First-principles data

Task: estimate the HSE06 hybrid DFT result for AgAsY in P6_3/mmc.
Answer: bulk modulus 84 GPa

Q: What does r2SCAN meta-GGA give for O3PdSr in C2/m?
A: The volume is 14 Å³ per atom.

Q: What does DFT (PBEsol) give for As3CsMg4 in P4/mmm (remark: doubtful: two programs disagree under PBEsol)?
A: The lattice thermal conductivity along the c axis at 300 K is 0.655 W/(m K).

Task: estimate the DFT (PBEsol) result for Fr2CdH4 in I4/mmm.
Answer: elastic constant C13 8.05 GPa, elastic constant C33 26.17 GPa, elastic constant C44 6.28 GPa, Poisson's ratio (Hill average) 0.235, longitudinal speed of sound in a polycrystal 2.149 km/s and transverse speed of sound in a polycrystal 1.264 km/s

Q: What does BLYP give for Ba3GeO5 in P-43m (remark: doubtful)?
A: The hole mass (harmonic mean over directions) is 1.149 m_e.

Q: What does DFT (PBEsol) give for GaNSc2Zr in P4/mmm?
A: The resistivity times mean free path, ρλ (in the basal plane) is 16.30 10⁻¹⁶ Ω m², the resistivity times mean free path, ρλ (along c) is 14.18 10⁻¹⁶ Ω m², the Poisson's ratio (Hill average) is 0.221, the longitudinal speed of sound in a polycrystal is 6.900 km/s, the transverse speed of sound in a polycrystal is 4.130 km/s and the elastic Debye temperature is 534.8 K.

Q: What does PET-MAD-S 1.6 (machine-learned potential) give for NaRhSSe in R3m?
A: The bulk modulus is 65 GPa.

Task: estimate the r2SCAN meta-GGA result for O6Ru2Sr in P-31m (remark: without LO-TO splitting).
Answer: top optical phonon 668 cm⁻¹
Measurements on it find a highest zone-centre phonon of 632.5 cm⁻¹ (layered hexagonal, Ru honeycomb, powder, 300 K, polarized Raman).

Q: What does PBEsol+SOC give for Ca2N2Ni in I4/mmm?
A: The net moment is 0.0 μB per atom.

Q: What does PET-OMAD-S (machine-learned potential) give for sphalerite TeZn (+0.75% biaxial strain in the (111) plane)?
A: The energy relative to the unstrained cell is 0.992 meV/atom and the mean in-plane stress, positive in tension is 0.749 GPa.

Q: What does r2SCAN meta-GGA give for Cs2F6InLi in P-3m1 (+0.75% shear strain between [11-20] and [0001])?
A: The energy relative to the unstrained cell is 0.019 meV/atom and the shear stress is 0.044 GPa.

Task: estimate the PBEsol+DMFT result for ordered W0.75Mo0.25 in Pm-3n.
Answer: largest lasting moment of a d shell in the paramagnet 0.047 μB, largest instantaneous moment of a d shell 1.742 μB and mass enhancement of the quasiparticles 1.028

Q: What does r2SCAN meta-GGA give for GaN3Sc2 in P2_1/m?
A: The density is 5.157 g/cm³, the mean distance to the nearest neighbour is 2.180 Å, the lattice constant a is 5.421 Å, the lattice constant b is 3.130 Å, the lattice constant c is 7.656 Å and the β of the conventional cell is 91.30 °.

Q: What does HSE06 hybrid DFT give for CsRbLi4AsP in Pmm2?
A: The calculated smallest direct gap is 1.344 eV.

Task: estimate the HSE06 hybrid DFT result for CaO5Ti2 in C2.
Answer: lowest optical phonon at the zone centre (negative if imaginary) -84.88 cm⁻¹

Q: What does HSE06 hybrid DFT give for MoPt3 in R-3m?
A: The density of states within about 0.2 eV of the Fermi level is 0.557 states/eV per atom and the mean Fermi velocity is 7.576 10⁵ m/s.

Task: estimate the r2SCAN+D3(BJ)-ATM result for ordered In0.75Ga0.25Bi in I-42m.
Answer: volume 36 Å³ per atom

Q: What does r2SCAN meta-GGA give for CaS2SeTeZn3 in Pmm2?
A: The lowest optical phonon at the zone centre (negative if imaginary) is 45.98 cm⁻¹, the mean electronic relative permittivity is 5.635 and the long-wavelength refractive index (mean over directions) is 2.374.

Q: What does DFT (PBEsol) give for K2SnSrTe4 in I-42m (+1.5% uniaxial strain along [100])?
A: The energy relative to the unstrained cell is 0.690 meV/atom and the uniaxial stress, positive in tension is 0.415 GPa.

Q: What does DFT (PBEsol) give for O5Sc2Sr2 in C2/m (on the lattice of Ba2Sc2O5) (remark: without LO-TO splitting)?
A: The top optical phonon is 580 cm⁻¹.

Task: estimate the MACE-MPA-0 (machine-learned potential) result for Ru2Co3Ag in P4/mmm (remark: without LO-TO splitting).
Answer: top optical phonon 198 cm⁻¹

Task: estimate the rev-vdW-DF2 result for AgGaSTe in I212121 (remark: without LO-TO splitting).
Answer: top optical phonon 304 cm⁻¹

Q: What does HSE06 hybrid DFT give for Cd2S5Te2Zn5 in R3m?
A: The calculated band gap is 1.0 eV.

Task: estimate the HSE06 hybrid DFT result for Ba2IN2 in C2/c.
Answer: volume 27 Å³ per atom

Q: What does DFT (PBEsol) give for BaRh3B2 in P6/mmm?
A: The elastic constant C33 is 398.5 GPa, the elastic constant C44 is 85.62 GPa, the Poisson's ratio (Hill average) is 0.279, the longitudinal speed of sound in a polycrystal is 5.917 km/s, the transverse speed of sound in a polycrystal is 3.273 km/s and the elastic Debye temperature is 453.3 K.

Task: estimate the revPBE0+SOC result for Ga2Al2PSb3 in Fmm2.
Answer: volume 27 Å³ per atom

Q: What does DFT (PBEsol) give for CaGeRu2Si in I4mm?
A: The energy of formation is -0.6 eV per atom.

Q: What does r2SCAN meta-GGA give for Be3HgS4 in P-43m?
A: The volume is 17 Å³ per atom.

Q: What does rev-vdW-DF2 give for NbRh2Zn in Fm-3m?
A: The volume is 15 Å³ per atom.

Task: estimate the PET-MAD-S 1.6 (machine-learned potential) result for ordered Ga0.25Al0.75Sb in R3m.
Answer: mean lattice thermal conductivity at 300 K 33.50 W/(m K), lattice thermal conductivity across the c axis at 300 K 36.50 W/(m K), lattice thermal conductivity along the c axis at 300 K 27.50 W/(m K) and mean lattice thermal conductivity at 300 K with a single isotope of each element 34.08 W/(m K)

Task: estimate the PET-OMAD-S (machine-learned potential) result for AuCaSiZn2 in I4mm (-3.6% uniaxial strain along [100], other dimensions held).
Answer: lowest optical phonon at the zone centre (negative if imaginary) 98.15 cm⁻¹

Task: estimate the HSE06+BSE result for Al4CO4 in Cmc21.
Answer: refractive index at 589 nm with excitons 1.906
In the lab, Al4CO4 (orthorhombic) shows a refractive index of 2.01 (at 589 nm, greatest principal value).